First-principles data

Compound  Symmetry  System  measured  Method  Result
Sr2CaH6  P-62m  -  -  r2SCAN meta-GGA  theoretical least direct gap 4.20 eV
F/Si3/methyl film carrying 1.65×10¹³ holes/cm² under 3% compression  -  -  -  Quantum ESPRESSO (PBE, charged gate)  Stark shift of the gap 18 meV
Ni2YZr  Pmn2_1, orthorhombic  -  -  r2SCAN meta-GGA  formation energy -0.40 eV per atom
4H-SiC, doped with 10^17 cm⁻³ B, grown at 1200 °C with anion share 1  -  -  -  VASP (PBEsol)  log10 of the holes per cm³ 16.73; acceptor level 0.160 eV; supersaturation -0.547 eV
Br2Cl2OTl2(001) slab  I4/mmm, tetragonal  -  -  r²SCAN+rVV10  surface energy 0.10 J/m²
NiY  Pm-3m, cubic  -  -  DFT (PBE)  density 6.30 g/cm³; cohesive energy 4.85 eV/atom; states at Fermi level 0.70 per eV per atom
As2Ba2O7  Pnma, orthorhombic  -  -  r2SCAN meta-GGA  theoretical band gap 4.43 eV
antifluorite Cl6K2Pt  Fm-3m, cubic  -  volume 25.08 Å³/atom (22 K, diffraction)  r²SCAN+rVV10  volume 25.0 Å³ per atom
GaNbO6Sr2  I4/m, tetragonal  neutral V_O  -  r2SCAN meta-GGA  change of the net moment by a vacancy 0.00 μB
stibioclaudetite (SbAsO3)  P21/c  -  -  HSE06 hybrid DFT  theoretical least direct gap 4.50 eV
ThOI2  P63/mmc  -  ThOI2 (phase not stated): formation enthalpy -992.4 kJ/mol (298 K)  r²SCAN+rVV10  formation energy -2.50 eV per atom
B6Ba3Rh7  F222, orthorhombic  -  -  r2SCAN meta-GGA  density 8.13 g/cm³; cohesive energy 5.59 eV/atom; states at Fermi level 0.359 per eV per atom